First-principles data

Q: What does r²SCAN+D3(BJ) give for tetragonal YPaO4 (space group I4_1/amd) ((001) in-plane biaxial strain of +1.5%)?
A: The direction-averaged hole mass mh (harmonic mean) is 1.110 m_e, the strain-induced change in total energy is 7.974 meV/atom and the average in-plane normal stress (+ tensile, − compressive) is 6.532 GPa.

Q: What does HSEsol give for 2H-CuGaO2 (space group P63/mmc) (+1% biaxial strain in the (0001) plane)?
A: The computed band gap is 2.3 eV.
When unstrained CuGaO2 (delafossite) is measured, the optical gap is 3.6 eV (direct absorption edge).

Task: estimate the GGA-PBEsol result for monoclinic Ta2WC3 (space group C2/m) (external pressure of 5 GPa).
Answer: computed band gap 0.0 eV

Q: What does GGA-PBEsol give for zinc-blende magnesium selenide?
A: The density ρ is 3.276 g cm⁻³, the mean distance to the closest neighbouring atom is 2.571 angstrom, the a-axis lattice constant is 5.938 angstrom and the average Mg-site bond length (4 nearest neighbors) is 2.571 angstrom.
As measured, MgSe (rock salt, Fm-3m) has a density of 4.21 g/cm³.

Task: estimate the GGA-PBEsol result for orthorhombic ScCoSi (space group Pnma).
Answer: a-axis lattice constant 6.389 angstrom, cell parameter along the b axis 3.956 angstrom, cell parameter along the c axis 6.728 angstrom, density ρ 5.155 g cm⁻³, mean distance to the closest neighbouring atom 2.427 angstrom and shortest Sc–neighbor distance in the first coordination shell 2.679 angstrom
When it is measured, a = 6.401 Å (powder, Guinier X-ray diffraction, on the paper's own axes).

Q: What does LDA give for tetragonal Ge2CO2 (space group I-4m2) ((001) in-plane biaxial strain of -2%)?
A: The strain-induced change in total energy is 9.170 meV/atom and the average in-plane normal stress (+ tensile, − compressive) is -6.555 GPa.

Task: estimate the rigid-ion Morse (force field) result for orthorhombic Ba3Ti2O7 (space group Fmm2) ((001) in-plane biaxial strain of +2%) (remark: doubtful).
Answer: strain-induced change in total energy 9.386 meV/atom and average in-plane normal stress (+ tensile, − compressive) 5.069 GPa

Q: What does GGA-PBEsol give for orthorhombic RuCoIrPtSi8 (space group Pmm2) ((001) in-plane biaxial strain of -2.4%)?
A: The mean atomic volume is 14 Å³/atom.

Q: What does PW91 give for tetragonal Co2Ir (space group I4/mmm)?
A: The average DOS within approximately ±0.4 eV of the Fermi level is 1.442 states/eV per atom and the highest spin moment of any atom is 1.483 Bohr magnetons.

Q: What does GGA-PBEsol give for CuAu-ordered Ga2AsSb (space group P-4m2)?
A: The ΔEf is -0.2 eV per atom.

Task: estimate the GFN1-xTB (tight binding) result for cubic MgCdGa4O8 (space group F-43m) ((001) in-plane biaxial strain of +2%).
Answer: strain-induced change in total energy 2.186 meV/atom and average in-plane normal stress (+ tensile, − compressive) 1.488 GPa

Q: What does HSE06@PBE give for Mg3ZnO4 (space group P4/mmm) (-1.2% uniaxial strain along [001])?
A: The computed lowest direct bandgap is 5.030 eV.

Q: What does GGA-PBEsol give for rhombohedral MnCdC2O6 (space group R-3) (in the unit cell of MnFeC2O6)?
A: The Hill shear modulus is 45.63 GPa, the modulus of elasticity (Hill average) is 125.5 GPa, the elastic tensor component C11 is 288.8 GPa, the elastic tensor component C12 is 160.7 GPa, the elastic tensor component C13 is 138.5 GPa and the elastic tensor component C33 is 159.6 GPa.

Task: estimate the PBE+U result for rhombohedral CoO (cobalt(II) oxide) (space group R3m).
Answer: computed band gap 0.9 eV

Task: estimate the LAK result for cubic cesium lead bromide (space group Pm-3m) (uniaxially strained by +3% along [110], zero transverse strain).
Answer: direction-averaged hole mass mh (harmonic mean) 0.231 m_e, strain-induced change in total energy 3.423 meV/atom and uniaxial stress σ (positive in tension) 0.887 GPa
In experiments on unstrained CsPbBr3 (Pnma), the hole mass is 0.24 m_e (single crystal, angle-resolved photoelectron spectroscopy).

Q: What does SevenNet-0 (machine-learned potential) give for monoclinic Ga3AlSb2As2 (space group Cm)?
A: The min. optical phonon freq. at Γ (imag. as negative) is 48.41 cm^-1.

Task: estimate the LDA result for a two-dimensional crystal of CdF2 (cadmium fluoride) (strained +3% along both in-plane axes).
Answer: valence band maximum below the vacuum level 8.7 eV

Q: What does GGA-PBEsol give for monoclinic Li2GaAlO4 (space group C2/m) ((001) in-plane biaxial strain of +2%)?
A: The mean atomic volume is 9 Å³/atom.

Task: estimate the GGA-PBEsol result for rhombohedral PbPtF6 (space group R-3m).
Answer: computed lowest direct bandgap 2.028 eV

Task: estimate the GGA-PBEsol result for CsCl-type TlBr (space group Pm-3m).
Answer: a-axis lattice constant 3.908 angstrom, density ρ 7.908 g cm⁻³ and mean distance to the closest neighbouring atom 3.385 angstrom
Measurements on TlBr (Pm-3m) find a = 3.97 Å (cubic) and a density of 7.458 g/cm³ (cubic).

Q: What does PET-OMAD-S (machine-learned potential) give for tetragonal YTaAg3Ga3 (space group P-4m2)?
A: The min. optical phonon freq. at Γ (imag. as negative) is 57.55 cm^-1.

Task: estimate the GGA-PBEsol result for GaAlCO (space group P3m1).
Answer: average DOS within approximately ±0.2 eV of the Fermi level 0.083 states/eV per atom, Hill shear modulus 58.27 GPa, modulus of elasticity (Hill average) 151.7 GPa, elastic tensor component C11 286.3 GPa, elastic tensor component C12 153.7 GPa and elastic tensor component C13 95.83 GPa

Task: estimate the GFN1-xTB (tight binding) result for diamond-cubic germanium (space group Fd-3m).
Answer: average DOS within approximately ±0.2 eV of the Fermi level 0.023 states/eV per atom, Hill shear modulus 33.22 GPa, modulus of elasticity (Hill average) 85.94 GPa, total energy per atom referenced to the hexagonal diamond (lonsdaleite) phase -7.99 meV/atom, VRH Poisson's ratio 0.294 and Vickers hardness (empirical model) 5.016 GPa
In experiments on Ge (Fd-3m), the shear modulus is 54.5 GPa (isotropic aggregate from single-crystal elastic constants), the Young's modulus is 132 GPa, the Poisson's ratio is 0.279 and the Knoop hardness is 800 kgf/mm² (diamond, 298 K).

Q: What does PET-OMAD-S (machine-learned potential) give for BaSrTi2O6 (space group P4mm) (remark: without LO-TO splitting)?
A: The highest Γ-point phonon frequency is 743 cm^-1.

Q: What does SCAN give for CoB (space group Pnma) (at 20 GPa) (remark: doubtful)?
A: The average DOS within approximately ±0.2 eV of the Fermi level is 0.132 states/eV per atom.

Q: What does GGA-PBE give for tetragonal PbSiGe2 (space group P-4m2) (in the unit cell of SnSiGe2)?
A: The Hill shear modulus is 30.81 GPa, the modulus of elasticity (Hill average) is 79.44 GPa, the elastic tensor component C11 is 107.8 GPa, the elastic tensor component C12 is 35.10 GPa, the elastic tensor component C13 is 47.18 GPa and the elastic tensor component C33 is 90.61 GPa.

Task: estimate the r²SCAN result for monoclinic Si5C3 (space group Pm) (external pressure of 3 GPa).
Answer: average DOS within approximately ±0.2 eV of the Fermi level 0.222 states/eV per atom

Task: estimate the r²SCAN+D3(BJ) result for monoclinic Ta2MoReS8 (space group Cm) ((100) in-plane biaxial strain of +2.4%).
Answer: first-shell S bond distance (max.) 2.484 angstrom and lattice strain Δd/d0 of the (100) planes -1.024 %

Task: estimate the PET-OMat-S (machine-learned potential) result for hexagonal SiGe (space group P6_3/mmc).
Answer: mean atomic volume 22 Å³/atom

Task: estimate the GGA-PBE result for cubic Co3Fe (space group Pm-3m).
Answer: ΔEf 0.0 eV per atom

Q: What does PBE+U give for LiMn4Ni3O12 (space group R-3)?
A: The mean atomic volume is 10 Å³/atom.

Task: estimate the MACE-MPA-0 (machine-learned potential) result for trigonal Nb4S3Se3Te2 (space group P3m1) (remark: doubtful: it includes the strain energy of another functional's geometry).
Answer: ΔEf -0.8 eV per atom